Computed values

[HSE06+D3] BrITe2 (space group C2/m): calculated bandgap energy = 1.2 eV
[G0W0 with spin-orbit coupling] K2ZnO2 (space group Ibam): calculated bandgap energy = 4.6 eV
[r2SCAN] Ge2Na3O7Sc (space group Pnma): calculated bandgap energy = 3.9 eV
[HSE06] Ag2CaTe2 (space group P-3m1): calculated bandgap energy = 1.8 eV
[r2SCAN+rVV10] CaRh2Si2 (space group I4/mmm): calculated bandgap energy = 0.0 eV
[DD-RSH-CAM with spin-orbit coupling] Au2O6Sr3 (space group Pmmm): calculated bandgap energy = 5.0 eV
[HSE06] vacancy-ordered double perovskite caesium hexachloroplatinate: calculated bandgap energy = 3.4 eV; vs experimental value: optical gap = 2.16 eV (powder)
[HSE06] BaCuTe3Y (space group Cmcm): calculated bandgap energy = 1.2 eV
[HSE06] AlLiO6Se2 (space group P3): calculated bandgap energy = 6.6 eV
[r2SCAN] TaVH4 (space group R-3m): calculated bandgap energy = 0.0 eV
[HSE06] C2LiN4Y (space group Pbcn): calculated bandgap energy = 4.7 eV
[r2SCAN] HfO3Yb (space group Pnma): calculated bandgap energy = 0.8 eV
[HSE06] thallium bismuth disulfide (TlBiS2) (space group R-3m): calculated bandgap energy = 0.9 eV; vs experimental value: band gap = 0.4 eV
[r2SCAN] BT2 (BaTi2O5) (space group Cmm2): calculated bandgap energy = 2.1 eV; vs experimental value: BaTi2O5 (C2): band gap = 3.4 eV (single crystal, optical absorption edge)
[HSE06] Br2O4Pb (space group Fddd): calculated bandgap energy = 2.5 eV
[an optimally tuned hybrid] KMgHF2 (space group P4/mmm): calculated bandgap energy = 10.1 eV
[HSE06+D3] In2ZrS4Cl2 (space group P-3m1): calculated bandgap energy = 2.2 eV
[HSE06] AlF6Lu (space group P312): calculated bandgap energy = 10.0 eV
[r2SCAN+rVV10] Ir2Sn3Te3 (space group R-3): calculated bandgap energy = 0.3 eV
[HSE06] ClINbS2 (space group P-1): calculated bandgap energy = 2.2 eV
[HSE06] CoNiO2 (space group R-3m): calculated bandgap energy = 3.6 eV
[HSE06] F3MoO3Rb3 (space group R3): calculated bandgap energy = 5.6 eV
[HSE06] thortveitite-type magnesium diarsenate: calculated bandgap energy = 5.5 eV
[DD-r2SCANH with spin-orbit coupling] AsNaRb2 (space group Cmcm): calculated bandgap energy = 0.9 eV
[DD-r2SCANH with spin-orbit coupling] Ca2TiSnO6 (space group R3): calculated bandgap energy = 5.8 eV
[HSE06] HNO3 (space group Cmc21): calculated bandgap energy = 5.5 eV
[r2SCAN] Sc3Be8Si2P6 (space group P-3m1): calculated bandgap energy = 0.0 eV
[HSE06] Au2Cl3Cs4Rb (space group P2/m): calculated bandgap energy = 2.7 eV
[GW (G0W0@r2SCAN)] AlBe3LiS5 (space group P1): calculated bandgap energy = 5.0 eV
[r2SCAN] B2NbO6Rb (space group Pmn21): calculated bandgap energy = 3.8 eV
[r2SCAN+rVV10] LaPd (space group Cmcm): calculated bandgap energy = 0.0 eV
[HSE06] antimonyl bromide (SbOBr) (space group P21): calculated bandgap energy = 3.1 eV